Ti5RhSb2 (I4/mcm): calculated and measured properties

### Volume
| source | value | notes |
|---|---|---|
| r2SCAN | 17.88 Å³/atom | calculated |
| PET-MAD-S 1.6 (machine-learned potential) | 17.81 Å³/atom | calculated |
| r2SCAN+rVV10 | 17.7 Å³/atom | calculated |
| PBEsol | 17.32 Å³/atom | calculated |
| lab | 18.26 Å³/atom | diffraction |

### Lattice constant c
| source | value | notes |
|---|---|---|
| r2SCAN | 5.22 Å | calculated |
| lab | 5.314 Å | diffraction |

### Lattice constant a
| source | value | notes |
|---|---|---|
| r2SCAN | 10.44 Å | calculated |
| lab | 10.486 Å | diffraction |